r2SCAN+SOC run on TaW3CN3 in Pmm2, fixed VW3CN3 cell finished: N(E) within ~0.2 eV of E_F = 0.330 states/eV per atom
HSE run on LaCu2Zn2 in Fmmm finished: cell volume per atom = 18.8 Å3/atom
HSE run on C11b molybdenum digermanide, under uniaxial strain of -0.8% in the [001] direction finished: calculated band gap E_g = 0.00 eV [experimental value: unstrained MoGe2 (phase not stated): band gap 0 eV (metallic, no gap)]
BLYP run on Zr2WGe2Si4 in C222 finished: calculated band gap E_g = 0.00 eV
GGA-PBEsol run on Ta2VSiC4 in P3m1, fixed Ta2NbSiC4 cell finished: N(E) within ~0.2 eV of E_F = 0.567 states/eV per atom
r²SCAN run on LaCu2Ga3 in P6/mmm, +1.6% biaxial strain in the (10-10) plane, other dimensions held finished: lowest Γ-point phonon frequency excluding acoustic modes (imaginary reported as negative) = 84.28 cm⁻¹
HSE run on Pd6CuAu2Zn3 in Cmmm finished: calculated band gap E_g = 0.00 eV
r²SCAN run on γ''-NbNi3 in I4/mmm, under uniaxial strain of +1% in the [001] direction finished: calculated band gap E_g = 0.00 eV
r2SCAN+D3(BJ)-ATM run on NaAg4Br5 in I4/mmm finished: directionally averaged hole effective mass (harmonic mean) = 0.727 m0
LDA run on BaLaAuGa in F-43m finished: cell volume per atom = 27.1 Å3/atom
GGA-PBEsol run on SnGe2Pb5 in R3m finished: cell volume per atom = 35.5 Å3/atom
HSE run on YNi4Al in Cmmm finished: formation energy per atom = -0.49 eV/atom
GGA-PBEsol run on Au4Ca4Bi3Sb in P-43m finished: formation energy per atom = -0.76 eV/atom
HSE run on TaSi4C5 in P3m1 finished: lowest Γ-point phonon frequency excluding acoustic modes (imaginary reported as negative) = 65.32 cm⁻¹
LDA run on PdNiGe in P4/nmm, under uniaxial strain of +1% in the [110] direction finished: cell volume per atom = 13.1 Å3/atom
HSE run on ordered NaBr0.5Cl0.5 in P4/mmm finished: calculated band gap E_g = 5.75 eV
GGA-PBEsol run on CaSnO3 in R-3 finished: formation energy per atom = -2.34 eV/atom
HSE run on PtCuAl4 in R-3m finished: N(E) within ~0.2 eV of E_F = 0.290 states/eV per atom
r2SCAN+SOC run on SrAgPtSi2 in I-4m2 finished: formation energy per atom = -0.57 eV/atom
SCAN run on BaMoRuAs2 in I-4m2 (remark: doubtful: it includes the strain energy of another functional's geometry) finished: formation energy per atom = -0.59 eV/atom
MACE-MPA-0 (machine-learned potential) run on ordered Cd0.5Zn0.5Sn0.5Ge0.5Se2 in Pm finished: VRH shear modulus G = 12.43 GPa, VRH-averaged elastic modulus E = 31.81 GPa, polycrystalline Poisson's ratio ν (Hill average) = 0.279, v_L (polycrystal) = 2.809 km/s, polycrystalline transverse sound velocity = 1.555 km/s, Debye temperature from elastic constants = 170.6 K
GGA-PBEsol run on La4Pb3GeO4 in I4mm finished: bulk modulus B_0 = 64 GPa
HSE run on delta-YH2 in Fm-3m finished: cell volume per atom = 11.7 Å3/atom [experimental value: volume 12.02 Å³/atom (diffraction)]
r²SCAN run on Ca4Zn in I4/mmm (remark: without LO-TO splitting) finished: maximum zone-center phonon frequency (no LO-TO splitting) = 175 cm⁻¹
PET-MAD-S 1.6 (machine-learned potential) run on ZnIn3PTe3Se in P1 finished: polycrystalline transverse sound velocity = 1.933 km/s, Debye temperature from elastic constants = 203.9 K
OFR2 run on CaRuPb2O6 in R-3 finished: cell volume per atom = 13.6 Å3/atom
r²SCAN run on K2BaCd2O4 in C2/m finished: cell volume per atom = 19.9 Å3/atom
GGA-PBEsol run on Sr2Ge3Al in P-6m2 finished: formation energy per atom = -0.48 eV/atom
HSE run on ZrSnS3Se in C2/m finished: calculated lowest direct band-gap energy E_dir = 0.754 eV, directionally averaged hole effective mass (harmonic mean) = 0.588 m0
revPBE0 run on spinel zinc gallium oxide in Fd-3m finished: calculated lowest direct band-gap energy E_dir = 5.313 eV
r²SCAN run on SrMg2Cu in R3m finished: crystal density = 3.045 g/cc, ⟨d_NN⟩ = 2.872 Å, length of lattice vector a = 4.710 Å, c-axis lattice parameter = 17.01 Å, average distance from the Cu site to its 7 nearest neighbors = 2.848 Å
HISS+SOC run on ordered Mg0.5Zn0.5Pd in Cmmm finished: N(E) within ~0.2 eV of E_F = 0.212 states/eV per atom, average electron speed at the Fermi level = 10.64 10⁵ m/s